DFT results

| compound | space group | system | theory | remark | computed band-gap energy [eV] | measured |
|---|---|---|---|---|---|---|
| WV2MoSe8 | Cm | -0.8% biaxial strain in the (100) plane | r²SCAN-L | - | 0.0 | - |
| Bi2YInO6 | Pc, no. 7 | under biaxial strain of +2.4% in the (001) plane | r²SCANh | - | 4.1 | - |
| C10H15N3O8 | P1, no. 1 | - | DFT (LDA) | - | 4.2 | - |
| Na2Li2SeTe | P4mm | - | hybrid DFT (HSE06) | - | 2.9 | - |
| ordered LaAs0.8Sb0.2 | I4/mmm, no. 139 | (001) plane strained biaxially by +1.5%, remaining dimensions unchanged | SCAN | - | 0.0 | - |
| Sr3AsClBr2 | P4/mmm, no. 123 | under biaxial strain of +0.5% in the (001) plane | hybrid DFT (HSE06) | - | 2.3 | - |
| MgCo3V4O12 | Im-3, no. 204 | - | hybrid DFT (HSE06) | doubtful: the run may have ended in a false, metastable or unconverged electronic or spin state | 0.0 | - |
| Zr2Te | P63/mmc | - | BLYP | - | 0.0 | - |
| CoPtPd2Si5 | P3m1, no. 156 | +3% [0001] uniaxial strain | AM05 | - | 0.0 | - |
| calcium metaantimonate | P4/mmm, no. 123 | - | hybrid DFT (HSE06) | - | 1.5 | CaSb2O6 (P-31m): band gap = 5.0 eV (powder, optical) |
| RuBi4Br2 | I4/m | +1% biaxial strain in the (110) plane | r²SCAN+D3(BJ) | doubtful: the cells may differ in a second way, such as a distortion that only some of them made, so their differences needn't come from the stated change | 0.8 | - |
| AgSbH6 | P4/mmm, no. 123 | 33% unlike-species pairs, P4/mmm ordering | DFT (PBEsol) | - | 0.0 | - |